Computed values

Mo1 O6 W1 (P4/n) (-1.5% uniaxial strain along [100]) was studied in vdW-DF-cx, where its mean atomic volume equals 13.2 Å3/atom.
Within Stillinger-Weber (force field), Hg2STe (R3m) is found to have a mean atomic volume of 29.0 Å3/atom.
Within MACE-MPA-0 (machine-learned potential), FeCr2CSn (P4/mmm) is found to have a mean atomic volume of 12.1 Å3/atom.
Within DFT (PBEsol), Au2 Co1 Ni1 Sn4 (P2/m) is found to have a mean atomic volume of 19.1 Å3/atom.
Within PET-MAD-S 1.6 (machine-learned potential), fcc elemental lithium (+1% biaxial strain in the (111) plane) is found to have a mean atomic volume of 21.3 Å3/atom. Experiment gives unstrained Li (Fm-3m) a volume of 21.35 Å³/atom (diffraction).
Within EAM (force field), Al2 Ni1 Ta1 (I4̄m2) (remark: doubtful: it relaxed to a cell whose proportions differ from the given one's by over 8%) is found to have a mean atomic volume of 15.2 Å3/atom.
Al1 B1 N2 (Pmm2) (at 1 GPa) was studied in DFT-LDA, where its mean atomic volume equals 10.7 Å3/atom.
Ag1 Re1 (Cmmm) was studied in DFT (PBE), where its mean atomic volume equals 16.1 Å3/atom.